In3Ga5Sb8 in P3m1 was studied in r2SCAN meta-GGA, where its lattice constant a equals 4.434 Å, its lattice constant c equals 29.35 Å, its density equals 5.540 g/cm³ and its mean distance to the nearest neighbour equals 2.700 Å.
Experimentally, HfPdSi (Pnma) has a = 6.57, b = 3.874, c = 7.565 Å (diffraction, on the paper's own axes). Within r2SCAN meta-GGA, HfPdSi in Pnma is found to have a lattice constant a of 6.571 Å, a lattice constant b of 3.863 Å, a lattice constant c of 7.558 Å, a density of 10.84 g/cm³, a mean distance to the nearest neighbour of 2.560 Å and a shortest distance from Pd to another atom of 2.477 Å.
TlGaSSe in C2/m (+1.5% uniaxial strain along [100]) was studied in r2SCAN+rVV10, where its lattice constant a equals 10.89 Å, its lattice constant b equals 3.897 Å, its lattice constant c equals 9.806 Å, its density equals 6.542 g/cm³, its mean distance to the nearest neighbour equals 2.539 Å and its shortest distance from Se to its first shell of neighbours equals 2.665 Å.
ZnAg$_3$ in Pm$\bar{3}$m was studied in r2SCAN meta-GGA, where its lattice constant a equals 4.041 Å, its density equals 9.792 g/cm³ and its mean distance to the nearest neighbour equals 2.857 Å.
In$_2$GaAlP$_4$ in P3m1 (at 6 GPa) was studied in HSE06 hybrid DFT, where its lattice constant a equals 3.915 Å, its lattice constant c equals 12.97 Å, its density equals 4.343 g/cm³, its mean distance to the nearest neighbour equals 2.380 Å, its shortest distance from Ga to its first shell of neighbours equals 2.336 Å and its longest distance from Ga to its first shell of neighbours equals 2.374 Å.
Co6Zn3Si2Ge in Cmmm (+2% biaxial strain in the (001) plane) was studied in r2SCAN meta-GGA, where its lattice constant a equals 3.990 Å, its lattice constant b equals 11.99 Å, its lattice constant c equals 5.607 Å, its density equals 8.399 g/cm³, its mean distance to the nearest neighbour equals 2.387 Å and its shortest distance from Co to its first shell of neighbours equals 2.338 Å.
Within r2SCAN meta-GGA, zinc-blende SiGe in F-43m (at 4.5 GPa) is found to have a lattice constant a of 5.456 Å, a density of 4.119 g/cm³, a mean distance to the nearest neighbour of 2.363 Å, a shortest distance from Ge to its first shell of neighbours of 2.363 Å, a longest distance from Ge to its first shell of neighbours of 2.363 Å and a change in volume of -4.657 %.
KInO2 in P63/mmc (+2% biaxial strain in the (11-20) plane) was studied in r2SCAN meta-GGA, where its lattice constant a equals 3.346 Å, its lattice constant c equals 12.47 Å, its density equals 5.189 g/cm³, its mean distance to the nearest neighbour equals 2.349 Å, its shortest distance from K to its first shell of neighbours equals 2.744 Å and its longest distance from K to its first shell of neighbours equals 2.763 Å.
Measurements on CdSnO3 (Pnma) find a = 5.575, b = 7.871, c = 5.459 Å (powder, on the paper's own axes) and a density of 7.615 g/cm³ (perovskite type, X-ray cell volume). Within DFT (PBEsol), CdSnO3 in Pnma is found to have a lattice constant a of 5.595 Å, a lattice constant b of 7.914 Å, a lattice constant c of 5.476 Å, a density of 7.645 g/cm³ and a mean distance to the nearest neighbour of 2.105 Å.
Within r2SCAN meta-GGA, TaNbPd$_2$ in P4/mmm is found to have a lattice constant a of 2.798 Å, a lattice constant c of 4.107 Å, a density of 12.57 g/cm³, a mean distance to the nearest neighbour of 2.798 Å, a mean distance from Nb to its 12 nearest neighbours of 2.833 Å and a mean distance from Ta to its 12 nearest neighbours of 2.833 Å.
Within r2SCAN meta-GGA, CdHg$_2$SSe$_2$ in Cmc2$_1$ is found to have a lattice constant a of 12.90 Å, a lattice constant b of 7.442 Å, a lattice constant c of 7.026 Å, a density of 6.928 g/cm³ and a mean distance to the nearest neighbour of 2.593 Å.
Within r2SCAN meta-GGA, GaAl$_3$N$_2$Sb$_2$ in Cmm2 is found to have a lattice constant a of 6.263 Å, a lattice constant b of 8.294 Å, a lattice constant c of 5.801 Å, a density of 4.653 g/cm³ and a mean distance to the nearest neighbour of 2.163 Å.
Within r2SCAN meta-GGA, SrMg$_5$P$_4$ in P$\bar{3}$m1 is found to have a lattice constant a of 4.216 Å, a lattice constant c of 13.78 Å, a density of 2.606 g/cm³ and a mean distance to the nearest neighbour of 2.641 Å.
CuVO3 in Cm was studied in DFT (PBEsol), where its lattice constant a equals 10.82 Å, its lattice constant b equals 3.138 Å, its lattice constant c equals 4.759 Å, its density equals 3.611 g/cm³, its mean distance to the nearest neighbour equals 1.734 Å and its β of the conventional cell equals 112.4 °.
MgY$_2$ScN in P4/mmm was studied in r2SCAN meta-GGA, where its lattice constant a equals 4.955 Å, its lattice constant c equals 4.397 Å, its density equals 4.016 g/cm³, its mean distance to the nearest neighbour equals 2.533 Å and its mean distance from Mg to its 12 nearest neighbours equals 3.376 Å.
Within r2SCAN meta-GGA, AlB$_4$P$_3$As$_2$ in R3m (at 1.5 GPa) is found to have a lattice constant a of 3.381 Å, a lattice constant c of 42.27 Å, a density of 3.725 g/cm³, a mean distance to the nearest neighbour of 2.015 Å, a shortest distance from P to its first shell of neighbours of 1.950 Å and a longest distance from P to its first shell of neighbours of 2.048 Å.
NbCuNi6 in Cmmm (-1% biaxial strain in the (001) plane) was studied in r2SCAN meta-GGA, where its lattice constant a equals 5.048 Å, its lattice constant b equals 6.933 Å, its lattice constant c equals 5.152 Å, its density equals 9.369 g/cm³, its mean distance to the nearest neighbour equals 2.489 Å and its shortest distance from Nb to its first shell of neighbours equals 2.524 Å.
Within r2SCAN meta-GGA, Ag$_3$Al$_5$ in Amm2 is found to have a lattice constant a of 2.987 Å, a lattice constant b of 7.950 Å, a lattice constant c of 11.06 Å, a density of 5.799 g/cm³ and a mean distance to the nearest neighbour of 2.725 Å.
MgCd$_2$HgTe$_4$ in Pm was studied in r2SCAN meta-GGA, where its lattice constant a equals 7.989 Å, its lattice constant b equals 4.632 Å, its lattice constant c equals 8.004 Å, its density equals 5.704 g/cm³, its mean distance to the nearest neighbour equals 2.820 Å and its β of the conventional cell equals 109.3 °.
Sr$_3$CaO$_4$ in Pm$\bar{3}$m was studied in HSE06 hybrid DFT, where its lattice constant a equals 5.077 Å, its density equals 4.656 g/cm³ and its mean distance to the nearest neighbour equals 2.538 Å.
Experiment gives KRhF6 (R-3) a = 7.406, c = 7.271 Å (single crystal, 158 K, single-crystal XRD). KRhF$_6$ in R$\bar{3}$ was studied in r2SCAN meta-GGA, where its lattice constant a equals 7.410 Å, its lattice constant c equals 7.229 Å, its density equals 3.709 g/cm³, its mean distance to the nearest neighbour equals 1.989 Å, its shortest distance from Rh to its first shell of neighbours equals 1.868 Å and its longest distance from Rh to its first shell of neighbours equals 1.868 Å.
Measurements on CaMn2As2 (P-3m1) find a = 4.239, c = 7.027 Å (X-ray diffraction). Within r2SCAN meta-GGA, CaMn$_2$As$_2$ in P$\bar{3}$m1 (remark: not the ground state) is found to have a lattice constant a of 4.285 Å, a lattice constant c of 7.069 Å, a density of 4.428 g/cm³ and a mean distance to the nearest neighbour of 2.693 Å.
CaRhN in P4/mmm was studied in r2SCAN meta-GGA, where its lattice constant a equals 3.590 Å, its lattice constant c equals 3.745 Å, its density equals 5.401 g/cm³ and its mean distance to the nearest neighbour equals 2.094 Å.
Within r2SCAN meta-GGA, SnSi$_8$C in R3m is found to have a lattice constant a of 3.785 Å, a lattice constant c of 47.00 Å, a density of 3.036 g/cm³ and a mean distance to the nearest neighbour of 2.253 Å.